Simulation summary

Formula, Space group, Case, Functional, Remark, Volume per atom [A^3/atom], expt.
monoclinic ordered Cd0.25Zn0.75S, Pm, under biaxial strain of -0.8% in the (100) plane, PET-OMat-S (machine-learned potential), -, 21, -
trigonal ZrTiS2Se2, P3m1, under biaxial strain of -1% in the (0001) plane, PBE+D3(BJ), -, 21, -
monoclinic PdN6H12O4, C2/m, -, rev-vdW-DF2, doubtful: two programs disagree under rev-vdW-DF2, 9, -
tetragonal ordered Cs0.5Rb0.5Br, P4/mmm, -, SevenNet-l3i5+D3(BJ) (machine-learned potential), -, 38, -
rhombohedral AlScFe2O6, R3, -, PET-OMat-S (machine-learned potential), -, 10, -
monoclinic Ge2SiN4, Pm, uniaxial strain ε = -1% along [010], PET-OMAD-S+D3(BJ) (machine-learned potential), -, 12, -
rhombohedral ordered In0.25Al0.75P, R3m, -, DFT (PBE), -, 22, -
LaCu2, P6/mmm, -, DFT (PBEsol), -, 20, volume = 20.76 Å³/atom (diffraction)
TlF, F-43m, -, DFT (PBEsol), -, 27, TlF (Pma2): volume = 20.52 Å³/atom (diffraction)
trigonal LiFeS2, P-3m1, -, DFT (PBEsol), -, 14, -
monoclinic silicon(IV) oxide, C2, -, PET-OMAD-S (machine-learned potential), -, 17, SiO2 (P3121): volume = 12.62 Å³/atom (diffraction)
FeCoB2, Amm2, -, SevenNet-0 (machine-learned potential), -, 8, -
ThCr2Si2-type KNi2Se2, I4/mmm, at 3 GPa, PET-MAD-S 1.6 (machine-learned potential), -, 19, KNi2Se2 (I4/mmm) at ambient pressure: volume = 20.49 Å³/atom (diffraction)
monoclinic LiNbSe3, C2/m, -, PET-MAD-S 1.6 (machine-learned potential), -, 23, -
monoclinic Fe3Co2Ni2, Cm, under biaxial strain of +4.5% in the (010) plane, DFT (PBEsol), -, 11, -
zincblende zinc monosulfide, -, uniaxial strain ε = +2% along [111], Stillinger-Weber (force field), -, 20, unstrained ZnS (F-43m): volume = 19.84 Å³/atom (diffraction)
L12 Ag3In, -, -, DFT-LDA, -, 17, volume = 17.79 Å³/atom (diffraction)
tetragonal ZrPCl, P-4m2, -, DFT (PBEsol), -, 21, -
orthorhombic strontium dioxide, Cmmm, at a pressure of 4 GPa, DFT (r2SCAN), -, 14, SrO2 (I4/mmm) at ambient pressure: volume = 13.76 Å³/atom (diffraction)
orthorhombic TiMo2CrB4, Amm2, under biaxial strain of +2% in the (100) plane, DFT (PBE), -, 10, -
hexagonal CaY6Li, P-6m2, -, DFT (PBE), -, 32, -
hexagonal stannous sulfide, P63/mmc, -, DFT-LDA, -, 23, SnS (Pnma): volume = 24.19 Å³/atom (diffraction)
Heusler Co2MnGa, -, uniaxial strain ε = +3% along [110], SevenNet-l3i5 (machine-learned potential), -, 12, -
orthorhombic K3TaNb2O9, Cmmm, under biaxial strain of +0.8% in the (001) plane, MACE-MPA-0 (machine-learned potential), -, 13, -